Computed values

Sn2GeSi5 [Cmm2] by GFN1-xTB (tight binding) → shear modulus (Hill average) 31.41 GPa, Young's modulus (Hill average) 82.08 GPa, Poisson's ratio (Hill average) 0.307, Vickers hardness (empirical estimate) 4.743 GPa, longitudinal speed of sound in a polycrystal 5.334 km/s, transverse speed of sound in a polycrystal 2.817 km/s
Zn5S2Se2Te [R3m], under biaxial strain of -1.5% in the (10-10) plane by GGA-PBEsol → computed smallest direct gap 0.246 eV
YSc5AlN7 [R3m] by r2SCANh → computed smallest direct gap 2.005 eV
rock-salt ZnS [Fm-3m] by HSE → computed smallest direct gap 3.408 eV [measured: ZnS (sphalerite, F-43m): band gap 3.7 eV (0 K)]
AgSiF6 [P-1] by GGA-PBEsol (remark: without LO-TO splitting) → highest zone-center phonon 800 cm-1
Ga2AlPAs2 [P3m1], under biaxial strain of +0.75% in the (0001) plane by OFR2 → energy relative to the unstrained cell 1.863 meV/atom, mean in-plane stress, positive in tension 1.107 GPa
GaAlB2N4 [R3m], -0.5% biaxial strain in the (0001) plane by r²SCAN → computed smallest direct gap 4.044 eV
Ca4Zn2SbAsBi2 [Cm] by r²SCAN → lattice constant a 17.23 Å, lattice constant b 4.496 Å, lattice constant c 7.119 Å, density 5.454 g/cm³, mean distance to the nearest neighbour 2.868 Å, β of the conventional cell 90.19 °
Ra3SrSe4 [Cmmm] by GGA-PBEsol → volume 36 Å³/atom
BaLaPd2P2 [P-3m1], external pressure of 6 GPa by MS0 → volume 21 Å³/atom
Mg3Nb2O8 [C2/m], uniaxial strain ∥ [001]: -1.5% by MACE-MPA-0 (machine-learned potential) → volume 12 Å³/atom
Al2CO (aluminium monoxycarbide) [I-42d] by HSE (remark: doubtful: it includes the strain energy of another functional's geometry) → formation energy -1.4 eV/atom
YNiZnSi2 [I-4m2] by optB86b-vdW → density of states within about 0.2 eV of the Fermi level 0.232 states/eV per atom
ZrS2 (zirconium disulphide) [R-3m], under biaxial strain of -1% in the (0001) plane by r2SCAN+D3(BJ) → lattice constant a 3.637 Å, lattice constant c 53.21 Å, density 3.808 g/cm³, mean distance to the nearest neighbour 2.555 Å, shortest distance from S to its first shell of neighbours 2.555 Å, longest distance from S to its first shell of neighbours 2.555 Å [measured: unstrained ZrS2 (hexagonal, P-3m1): density 3.82 g/cm³ (298 K)]
Pb3SiGe8 [P1] by HSE → formation energy 0.2 eV/atom
Si3Te4 [R-3m], in the unit cell of Ge3Te4 by HSE → computed band gap 0.0 eV
ordered In0.75Ga0.25 [Pm-3m] by r²SCAN → volume 24 Å³/atom
LiAg [Fd-3m] by PET-OMAD-S (machine-learned potential) → formation energy -0.1 eV/atom
MgY2ScC [P4/mmm] by GGA-PBEsol → formation energy -0.3 eV/atom
Al4Te4BrClI2 [P1] by HSE06+D3(BJ) → volume 33 Å³/atom
CsLiGeF6 [P312], (0001)-plane biaxial strain: +3%, cell clamped out of plane by r²SCAN → lowest optical phonon at the zone centre (negative if imaginary) 45.24 cm⁻¹
Pb3CdSTe3 [R3m] by GGA-PBEsol → volume 30 Å³/atom
LaNiO3 [R-3c] by r2SCAN+rVV10 → volume 11 Å³/atom [measured: volume 11.25 Å³/atom (diffraction)]
ZnC4H4SeS3 [P1] by GGA-PBEsol → mean electronic relative permittivity 4.028, long-wavelength refractive index (mean over directions) 2.007